Simulation summary

Within SevenNet-0 (machine-learned potential), TiPdGe [P-62m, No. 189] ((0001)-plane biaxial strain: -1%) is found to have a volume per atom of 16 A^3/atom. Experiment gives unstrained TiPdGe (P-62m) a volume of 15.52 Å³/atom (293 K, diffraction).
Within LDA (VWN), rock-salt YSe [Fm-3m, No. 225] (4 GPa) is found to have a N(E) within ~0.2 eV of E<sub>F</sub> of 0.469 states/eV per atom and a Fermi-surface average of v<sub>F</sub> of 8.853 10⁵ m/s.
Within PBEsol, PbTi<sub>2</sub>SnO<sub>6</sub> [P4mm, No. 99] ((110)-plane biaxial strain: +0.75%) is found to have a directionally averaged hole effective mass (harmonic mean) of 0.466 m_0, an E<sub>strain</sub> of 0.418 meV per atom and an avg. in-plane stress (+ = tension) of 0.953 GPa.
Within PBE+D3(BJ), GaBNSb [P-6m2, No. 187] (remark: doubtful) is found to have a N(E) within ~0.2 eV of E<sub>F</sub> of 0.030 states/eV per atom.
Within PBEsol, FeTi<sub>2</sub>S<sub>4</sub> [C2/m, No. 12] ((001)-plane biaxial strain: +1%) (remark: doubtful: the average over energy may be far from the value at the Fermi level itself, and can even change the other way) is found to have a N(E) within ~0.2 eV of E<sub>F</sub> of 0.554 states/eV per atom.
Within r2SCAN, Ni<sub>20</sub>B<sub>6</sub>Sn<sub>3</sub> [Fm-3m, No. 225] (+3% [111] uniaxial strain) is found to have a net magnetization of 0.0 Bohr magnetons per atom.
Within GFN1-xTB (tight binding), Co3Ni2Si10 [R-3m] is found to have a volume per atom of 14 A^3/atom.
Within LDA, InBNP [P-6m2, No. 187] is found to have a lowest optical phonon frequency at Γ (imaginary shown as negative) of -441.2 1/cm.